Computed values

| Compound | Symmetry | Case | experiment | Functional | Remark | Cell volume per atom [Å³/atom] |
|---|---|---|---|---|---|---|
| AlNZr3 | Cmcm | +1% strain applied along the [010] axis | - | DFT-PBEsol | - | 17 |
| Ir2W | C2/m | - | - | hybrid DFT (HSE06) | - | 15 |
| Ce4GeIn2Pt3 | Amm2 | - | - | DFT-PBEsol | - | 22 |
| Bi3Li4SbSr4 | I4mm | - | - | hybrid DFT (HSE06) | - | 29 |
| AgCdGaTe3 | P1 | ordered Cm structure with 71% unlike-atom pairs | - | DFT-PBEsol | doubtful: it relaxed to a cell whose proportions differ from the given one's by over 8% | 31 |
| HfPtSe8Zr2 | C2/m | - | - | r2SCAN+D3(BJ) | - | 25 |
| MgAl2O4 | Cmcm | +1.2% biaxial strain in the (001) plane | unstrained MgAl2O4 (Fd-3m): volume 9.87 Å³/atom (diffraction) | PET-MAD-S 1.6 (machine-learned potential) | - | 9 |
| Al4In2N5P | P3m1 | - | - | DFT-PBEsol | - | 13 |
| Au6MnTi | C2/m | - | - | PET-OMat-S (machine-learned potential) | - | 17 |
| GaNiPd2 | P4/mmm | - | - | MS-B86bl | - | 13 |
| Hg4Mg2PbSe7 | R3m | - | - | DFT (r2SCAN) | - | 30 |
| Te3W | Cmcm | - | - | vdW-DF-cx | - | 25 |